DFT results

Formula; Symmetry; System; Theory; Remark; Result; expt.
SnTi₂PbS₆; P4/mmm; -; PET-OMAD-S (machine-learned potential); -; volume 20.7 Å³ per atom; -
Cu3SbTe4; Pm-3m; -; revPBE; doubtful; density of states within about 0.2 eV of the Fermi energy 0.552 states/eV per atom; -
Si5C2Ge3; I-4m2; +3% biaxial strain in the (001) plane, other dimensions held; PET-OMAD-S (machine-learned potential); -; "strain energy 21.65 meV/atom; average of the two in-plane principal stresses (tension taken as positive) 6.683 GPa"; -
Mo₂K₃Cl₉; P6₃/mmc; -; GGA-PBE; -; lowest optical phonon frequency at Γ (imaginary shown as negative) -41.92 cm^-1; -
Nb₂OC; Imm2; -; SevenNet-0 (machine-learned potential); -; incompressibility 254 GPa; -
AuLa; Cmcm; -1% biaxial strain in the (001) plane; MS2; -; "density of states within about 0.2 eV of the Fermi energy 0.705 states/eV per atom; mean Fermi speed 4.453 10⁵ m/s"; -
Sn₅CaBa₄O₁₅; P4/mmm; -; r²SCAN; -; volume 13.9 Å³ per atom; -
BaBrI; F4̄3m; -; GGA-PBEsol; -; "ρ 4.566 g/cc; average distance from each atom to its closest neighbor 3.438 Å; lattice parameter a 7.940 Å; mean distance between the bromine site and the 4 closest atoms 3.438 Å"; BaBrI (Pnma): density = 5.2 g/cm³ (single crystal, Eu-doped)
PtSe; P4₂/mmc; -; MACE-MPA-0 (machine-learned potential); -; volume 22.2 Å³ per atom; -
Sn₈AuPd; C222; -1% biaxial strain in the (001) plane; PET-OMAD-S (machine-learned potential); -; "strain energy 1.457 meV/atom; average of the two in-plane principal stresses (tension taken as positive) -0.968 GPa"; -
Al₂Ga₃Sb₃As₂; R3m; -; MACE-MPA-0 (machine-learned potential); without LO-TO splitting; highest optical phonon frequency at Γ 318 cm^-1; -
Be₂CdTe₃; C222; -; PET-OMat-S (machine-learned potential); -; formation enthalpy -0.18 eV/atom; -
2H-CrSe₂; -; +1% biaxial strain in the (0001) plane; rev-vdW-DF2; without LO-TO splitting; highest optical phonon frequency at Γ 391 cm^-1; -
Pb₄Se₃S; Pm3̄m; -; optB88-vdW; -; "GH 28.26 GPa; E_Hill 71.45 GPa; second-order elastic constant C11 125.1 GPa; second-order elastic constant C12 13.21 GPa; second-order elastic constant C44 17.21 GPa"; -
Zr₂HfO₆; P3̄m1; at 2 GPa; GGA-PBE; -; "lattice parameter a 3.602 Å; length of lattice vector c 8.825 Å; ρ 7.652 g/cc; average distance from each atom to its closest neighbor 2.201 Å; shortest Zr nearest-neighbour distance 2.207 Å; maximum first-shell Zr–neighbour separation r_max 2.215 Å"; -
PdPtSbBi; P3m1; -; GGA-PBE; -; "second-order elastic constant C13 89.94 GPa; second-order elastic constant C33 139.4 GPa; second-order elastic constant C44 34.05 GPa"; -
NbTi₃O₈; P2/m; -1.5% biaxial strain in the (100) plane; SevenNet-l3i5 (machine-learned potential); -; volume 11.0 Å³ per atom; -
MnFe; P4/mmm; -3% biaxial strain in the (100) plane; GGA-PBEsol; doubtful; calculated VBM–CBM gap 0.00 eV; -
monoclinic In₂Ge₂O₇; -; +2.4% uniaxial strain along [001]; GGA-PBEsol; -; volume 13.1 Å³ per atom; unstrained In2Ge2O7 (C2/m): volume = 12.54 Å³/atom (diffraction)
WMoN2; Pmm2; -; LDA; doubtful: it includes the strain energy of another functional's geometry; formation enthalpy -0.63 eV/atom; -
CuCoLa₂Sb₄; P4̄m2; +0.75% biaxial strain in the (001) plane; WC; doubtful; magnetic moment per atom 0.12 Bohr magnetons per atom; -
ZnBa₂TeO₆; Fm3̄m; -; BLYP; -; electron effective mass 0.19 m0; -
InAlO3; R3c; -; GGA-PBEsol; doubtful; reciprocal of the direction-averaged inverse hole effective mass 2.702 m0; -
Mo₂Nb₂SSe₇; P3m1; +0.8% uniaxial strain along [1-100]; PBE+D3(BJ); -; "lattice parameter a 3.351 Å; length of lattice vector c 25.00 Å; ρ 6.608 g/cc; average distance from each atom to its closest neighbor 2.537 Å; shortest Se nearest-neighbour distance 2.536 Å; maximum first-shell Se–neighbour separation r_max 2.597 Å"; -